Calculated properties

According to HSE06, LiNdO2 [P21/c, No. 14] has a volume per atom of 12.3 Å³ per atom.
According to r2SCAN+rVV10, CdAsP [I212121, No. 24] has a volume per atom of 23.4 Å³ per atom.
At the r2SCAN level, Hf3TiN4 [R-3m, No. 166] shows a volume per atom of 11.1 Å³ per atom.
At the r2SCAN level, AlGe [P-1, No. 2] shows a volume per atom of 21.2 Å³ per atom.
According to r2SCAN+rVV10, N2S3O [Cc] has a volume per atom of 18.1 Å³ per atom.
According to r2SCAN+U, V3O5 [P2/c] has a volume per atom of 10.3 Å³ per atom. Experiment gives it a volume of 10.24 Å³/atom (diffraction).
At the r2SCAN level, NaScGe2O6 [C2/c, No. 15] shows a volume per atom of 12.4 Å³ per atom. As measured, it has a volume of 12.38 Å³/atom (293 K, diffraction).
According to r2SCANh, Tl8Ti8W7O34(SO6)F8 [C2, No. 5] has a volume per atom of 14.5 Å³ per atom.
At the r2SCAN level, MgMo3S4 [P-1] shows a volume per atom of 17.7 Å³ per atom.
At the r2SCAN level, Ho5GaS4 [I4/m] shows a volume per atom of 21.5 Å³ per atom.
According to r2SCAN, Cs2MgBr4 [I4/mmm, No. 139] has a volume per atom of 37.1 Å³ per atom.
At the r2SCAN level, V3Cr4 [R3m] shows a volume per atom of 12.7 Å³ per atom.
According to r2SCAN+rVV10, Sr2Sb [I4/mmm, No. 139] has a volume per atom of 37.1 Å³ per atom. Measurements on it find a volume of 36.29 Å³/atom (diffraction).
According to r2SCAN, NbZn15Sn16As24N8 [P1, No. 1] has a volume per atom of 21.9 Å³ per atom.
According to r2SCAN+rVV10, Mg2P2Se6 [R-3] has a volume per atom of 23.9 Å³ per atom. When Mg2P2Se6 (R-3) is measured, the volume is 23.91 Å³/atom (diffraction).
At the PBE0 level, CrZr8Si7O32 [I-4, No. 82] shows a volume per atom of 9.8 Å³ per atom.
According to r2SCAN, CaY4O6 [Cmcm, No. 63] has a volume per atom of 14.0 Å³ per atom.
According to r2SCAN, MnCoAl2 [P4/mmm] has a volume per atom of 12.4 Å³ per atom.
At the HSE06+D3 level, CdIn4Sb4Se [Imm2, No. 44] shows a volume per atom of 32.3 Å³ per atom.
According to r2SCAN, Ta4InC2 [Cmcm] has a volume per atom of 14.7 Å³ per atom.
At the r2SCAN level, Zr4FeCo [I422, No. 97] shows a volume per atom of 18.8 Å³ per atom.
At the r2SCAN level, MgNi4O5(O2)2 [P2/c, No. 13] shows a volume per atom of 12.2 Å³ per atom.
At the r2SCAN level, Mn2Fe3Al3 [Cm, No. 8] shows a volume per atom of 13.1 Å³ per atom.
According to r2SCAN, BaLuCuS3 [Cmcm, No. 63] has a volume per atom of 22.6 Å³ per atom.